Simulation summary

According to HSE06 hybrid DFT, Ti$_3$Ag$_2$NiGaAl$_2$ [Amm2] has an average volume per atom of 15.5 Å3/atom.
At the r2SCAN meta-GGA level, CaLa$_2$SbN [P4/mmm] shows an average volume per atom of 25.2 Å3/atom.
According to MACE-MPA-0 (machine-learned potential), TaP (tantalum phosphide) [I4$_1$md] has an average volume per atom of 15.5 Å3/atom.
At the r2SCAN meta-GGA level, Ca3La2 [R-3m] (at 2 GPa) shows an average volume per atom of 37.5 Å3/atom.
At the GGA-PBEsol level, Ba$_2$AuP [Fm$\bar{3}$m] shows an average volume per atom of 28.9 Å3/atom.
According to SCAN+rVV10, Ca2Ru4Ge2AsP [Amm2] has an average volume per atom of 17.2 Å3/atom.
Measurements on unstrained CaGeO3 (Pnma) find a volume of 10.32 Å³/atom (diffraction). At the r2SCAN+D3(BJ) level, CaGeO3 perovskite [Pnma] (-0.75% biaxial strain in the (100) plane) shows an average volume per atom of 10.2 Å3/atom.
According to r2SCAN meta-GGA, Ti$_2$Ru$_3$AgAl$_2$ [I$\bar{4}$m2] has an average volume per atom of 14.3 Å3/atom.
At the r2SCAN+rVV10 level, Hf$_3$S$_4$Se$_2$ [Cm] shows an average volume per atom of 23.4 Å3/atom.
At the GGA-PBEsol level, In$_2$S$_2$Te [I4$_1$md] shows an average volume per atom of 31.1 Å3/atom.
According to optB88-vdW, YTeI [Pmmn] has an average volume per atom of 38.2 Å3/atom.
According to SevenNet-0 (machine-learned potential), Sc$_2$SnO [R$\bar{3}$m] has an average volume per atom of 17.0 Å3/atom.
At the r2SCAN+rVV10 level, Pb$_2$SnSeTe$_2$ [C2] shows an average volume per atom of 31.7 Å3/atom.
At the MACE-MPA-0 (machine-learned potential) level, Ca$_2$MgN$_2$ [C2/m] ((001) in-plane biaxial strain of +1%) shows an average volume per atom of 17.7 Å3/atom.
According to SevenNet-0 (machine-learned potential), Hf$_4$ZnP [I422] has an average volume per atom of 18.7 Å3/atom.
According to r2SCAN meta-GGA, SrPt$_4$In [F$\bar{4}$3m] has an average volume per atom of 18.9 Å3/atom.